DFT results

When InSc$_2$Y$_3$N$_6$ [P3m1] is calculated with PET-OMat-S (machine-learned potential), the compression modulus is 164 GPa.
We ran r2SCAN on ZrTiCaPbO$_6$ [F$\bar{4}$3m] and found that its computed band gap is 3.00 eV.
We ran PBEsol on Li2Sn2O5 [Ccc2] (+1% uniaxial strain along [010]) and found that its lattice constant a is 6.209 Å, its cell parameter along the b axis is 16.79 Å, its c lattice constant is 5.217 Å, its ρ is 4.046 g cm⁻³, its mean NN distance is 1.938 Å and its shortest Sn nearest-neighbour distance is 1.911 Å.
We ran PET-MAD-S 1.6 (machine-learned potential) on niobium monophosphide (NbP) [P6$_3$/mmc] (started as wurtzite) and found that its average volume per atom is 19.5 A^3/atom.
When a 2D form of MoWS$_4$ (+1.5% biaxial strain in its plane) is calculated with PBEsol, the computed minimum direct energy gap is 1.668 eV.
When B2AlP2As [P3m1] is calculated with PBE0, the computed band gap is 1.98 eV.
In the lab, Pd3P2S8 (P-3m1) shows an optical gap of 2.0 eV (roughly, at 300 K, from a Tauc plot of transmittance, on an exfoliated single crystal). When Pd3P2S8 [P-3m1] is calculated with PBE0@PBE, the computed band gap is 3.25 eV.
In the lab, CdSe (P63mc) shows a volume of 28.05 Å³/atom (diffraction). When wurtzite cadmium(II) selenide [P6$_3$mc] is calculated with Stillinger-Weber (force field), the average volume per atom is 27.7 A^3/atom.
When a 2D form of ReMoSe$_4$ is calculated with PBE, the mean NN distance is 2.525 Å, the thickness t measured between outermost atomic centres is 3.575 Å, the lattice constant a is 3.251 Å, the cell parameter along the b axis is 5.788 Å and the mean distance between the selenium site and the 3 closest atoms is 2.549 Å.
We ran PBEsol on Fe$_3$LaO$_6$ [P3m1] (remark: not the ground state) and found that its average volume per atom is 12.3 A^3/atom.
When ZnCdSeTe [Pmm2] (+2% uniaxial strain along [010]) is calculated with PBE+D3(BJ), the electron band mass is 0.07 m_e.
When fcc hafnium metal is calculated with PBE, the density of states within about 0.2 eV of the Fermi energy is 1.486 states/eV per atom and the average Fermi velocity is 4.483 10⁵ m/s.
When LaAg2In [Fm-3m] (+1.5% biaxial strain in the (110) plane) is calculated with PBE, the ρ is 8.071 g cm⁻³, the mean NN distance is 3.109 Å, the shortest La nearest-neighbour distance is 3.149 Å, the distance from lanthanum to the furthest atom in its first coordination sphere is 3.161 Å and the ε$_{zz}$ (z normal to the (110) plane) is -1.585 %.
Measurements on CsH (Fm-3m) find a band gap of 4.4 eV (at zero pressure). We ran GW (G0W0@PBE) on rock-salt caesium hydride and found that its computed band gap is 4.22 eV.
We ran PBE on Zn$_2$Ni$_7$CoLa$_2$ [P$\bar{6}$m2] and found that its density of states within about 0.4 eV of the Fermi energy is 0.879 states/eV per atom, its degree of spin polarisation around E$_F$ is -30.44 % and its largest local spin magnetic moment μ$_{spin}$ is 1.136 μB.
We ran PBE on MoW$_3$O$_{12}$ [Pmmm] (+1% uniaxial strain along [100], other dimensions held) and found that its mean NN distance is 1.916 Å, its shortest O nearest-neighbour distance is 1.907 Å and its distance from oxygen to the furthest atom in its first coordination sphere is 1.931 Å.